DFT results

[DFT-LDA] Sn3GeO8 in Immm: computed largest energy gap near the Fermi level = 1.132 eV, computed energy of the lowest unoccupied state relative to the highest occupied state = 1.132 eV
[r2SCAN meta-GGA] Tl2As2SnS6 in P-3, neutral S-on-Tl antisite, 33-atom cell (remark: doubtful): computed largest energy gap near the Fermi level = 0.570 eV [observed: undoped Tl2As2SnS6 (P-3): band gap = 1.68 eV (powder, diffuse reflectance)]
[DFT (PBEsol)] Ba2SnTiO6 in Fm-3m, Nb substituting for Ti, 1 in 4: computed largest energy gap near the Fermi level = 2.534 eV, computed energy of the lowest unoccupied state relative to the highest occupied state = 0.000 eV
[r2SCAN meta-GGA] ZnBeO2 in I-42d, neutral V_Zn center, 32-atom cell: computed largest energy gap near the Fermi level = 2.407 eV, computed energy of the lowest unoccupied state relative to the highest occupied state = 0.599 eV
[mBJ] Zn2SSe in R3m, neutral S vacancy, 28-atom cell: computed largest energy gap near the Fermi level = 2.707 eV, computed energy of the lowest unoccupied state relative to the highest occupied state = 2.707 eV
[HSE06 hybrid DFT] Zn2CdO3 in P21, Ni_Zn center (site 2 of 2), 1 in 8: computed largest energy gap near the Fermi level = 1.200 eV, computed energy of the lowest unoccupied state relative to the highest occupied state = 1.200 eV, cell spin magnetic moment = 2 Bohr magnetons, maximum atom-resolved spin moment = 1.662 Bohr magnetons
[r2SCAN meta-GGA] InAl3N4 in P3m1, neutral N vacancy (site 3 of 4), 32-atom cell: computed largest energy gap near the Fermi level = 1.778 eV, computed energy of the lowest unoccupied state relative to the highest occupied state = 0.000 eV
[PBE0] ScLiS2 in R-3m, Sb_S center, 1 in 14 (remark: doubtful: the moment doesn't fit the electron count, so bands are partly filled on this k-mesh): computed largest energy gap near the Fermi level = 0.785 eV, computed energy of the lowest unoccupied state relative to the highest occupied state = 0.000 eV, cell spin magnetic moment = 0.750 Bohr magnetons, maximum atom-resolved spin moment = 0.248 Bohr magnetons